We ran r²SCAN on Ag$_2$MoTe$_4$O$_{12}$ in C2/c and found that its V/N is 14.9 A^3/atom. Experiment gives it a volume of 14.84 Å³/atom (293 K, diffraction).